First-principles data

DFT (PBE) gives HfCoNiSi2 [I-4m2] (+2.4% shear strain between [001] and [110]) a density of states N(E) averaged over approximately EF ± 0.2 eV of 0.537 states/eV per atom, a spin polarization around the Fermi energy of 9.30 % and a highest spin magnetic moment among all atomic sites of 0.523 μB.
r2SCAN meta-GGA gives Al2B2N3As [Pmm2] a density of states N(E) averaged over approximately EF ± 0.2 eV of 0.203 states/eV per atom.
r2SCAN meta-GGA predicts that CN2Nb2Ti [P3m1] has an E_f of -1.19 eV atom⁻¹.
DFT (PBE) gives M-yttrium tantalate an E_f of -3.28 eV atom⁻¹. Measurements on it find a formation enthalpy of -2067 kJ/mol (powder, 298 K, oxide melt solution calorimetry).